compound & space group & case & theory & remark & theoretical energy gap [eV] & experimental value \\
\hline
rhombohedral MoHfAg₂O₆ & R3̄ & - & HSE06@PBE & - & 2.7 & - \\
Ruddlesden-Popper Sr2SnO4 & I4/mmm & +1.6% biaxial strain in the (110) plane & HSE06@PBE & - & 4.3 & unstrained Sr2SnO4 (Cmce): optical gap = 4.6 eV (roughly, at an unstated temperature, by optical absorption) \\
hexagonal ordered KHgP₀.₅Sb₀.₅ & P6̄m2 & fixed K₂Hg₂AsSb cell & PBEsol & - & 0.0 & - \\
hexagonal ZnMg₅O₆ & P6̄m2 & - & HSE06@PBE & - & 4.5 & - \\
trigonal CrTi₂N₃ & P3̄m1 & - & LDA (VWN) & - & 0.0 & - \\
monoclinic ordered AlTa₀.₅Nb₀.₅O₄ & P2 & - & r2SCAN+rVV10 & - & 3.7 & - \\
Mg2CdZn3O6 & P3m1 & - & HSE06@PBE & - & 1.9 & - \\
orthorhombic ordered Nb₀.₅Ta₀.₅Si & Pmmm & fixed VTaSi₂ cell & LAK & - & 0.0 & - \\
trigonal GeBiSb₃Te₇ & P3m1 & under biaxial strain of -0.75% in the (0001) plane & PBE0@PBE & doubtful: the step to a band edge, which was taken from another method's bands, may not hold here & 1.2 & - \\
orthorhombic GaCuSSe & Pmm2 & under biaxial strain of +2% in the (001) plane & MS2 & doubtful: the gap is so narrow that the bands may be crossed or inverted & 0.1 & unstrained GaCuSSe (I-42d): optical gap = 1.92 eV (absorption) \\
ScBiO3 & R3c & - & r2SCAN & - & 3.6 & - \\
HfCl4 & P2/c & - & r2SCAN+rVV10 & - & 4.4 & - \\
tetragonal TaBiCa₃O₇ & I4mm & - & rSCAN & doubtful: so small a gap may close between the k-points & 0.1 & - \\
BaSr2Ti3O9 & P-3m1 & +2% biaxial strain in the (11-20) plane & GLLB-SC & - & 3.7 & - \\
rhombohedral TiBaO₃ & - & - & GW (G0W0@PBE) & - & 3.8 & TiBaO3 (tetragonal, P4mm): band gap = 3.26 eV (298 K) \\
B1 ScN & - & fixed HfN cell & PBE & doubtful: the gap is so narrow that the bands may be crossed or inverted & 0.0 & unstrained ScN (Fm-3m): band gap = 0.9 eV \\
hexagonal SiC & P6₃mc & under biaxial strain of -0.8% in the (0001) plane & HSE06@PBE & - & 2.9 & unstrained SiC (phase not stated): band gap = 3.26 eV \\
trigonal ordered Sn₂Ge₀.₅Si₀.₅O₄ & P3m1 & - & HSE06@PBE & - & 2.1 & - \\
orthorhombic TiSrO₃ & Amm2 & - & GW (G0W0@PBE) & - & 3.4 & TiSrO3 (perovskite): band gap = 3.2 eV (approximate value) \\
monoclinic ordered In₀.₂₅Ga₀.₅Al₀.₂₅P & Pm & - & LDA & - & 1.4 & - \\
trigonal ZnMg₂O₃ & P3̄m1 & under biaxial strain of -0.75% in the (0001) plane & LDA & - & 3.2 & - \\
orthorhombic WSnO₅ & Pmn2₁ & [100] axis strained uniaxially by +3% & HSE06@PBE & - & 2.5 & - \\
cubic InCo₄AuS₈ & F4̄3m & at p = 4 GPa & PBEsol & - & 0.4 & - \\
alpha-BiB₃O₆ & - & - & HSE06 & - & 5.3 & band gap = 4.55 eV (single crystal) \\
tetragonal PbCdAs₂ & P4̄m2 & at p = 4 GPa & PBE & - & 0.0 & - \\
rhombohedral Zr₂CN & R3̄m & under biaxial strain of -1% in the (0001) plane & PBEsol & - & 0.0 & - \\
hexagonal CdS & P6₃mc & fixed CdSe cell & WC & - & 0.7 & unstrained CdS (hexagonal, P63mc): band gap = 2.42 eV \\
tetragonal Ta₃HfSe₈ & I4̄2m & - & PBE & - & 0.0 & - \\
2H-SnS2 & P-3m1 & +1% uniaxial strain along [1-100] & GW (G0W0@PBE) & - & 2.0 & unstrained SnS2 (P-3m1): band gap = 2.17 eV \\
Ta2O5 & Cmmm & - & PBE & - & 2.2 & Ta2O5 (phase not stated): band gap = 4.0 eV \\
hexagonal InBN₂ & P6̄2m & - & HSE06@PBE & - & 2.2 & - \\
tetragonal Al₂LuLaO₆ & I4̄2m & - & HSE06@PBE & - & 5.6 & - \\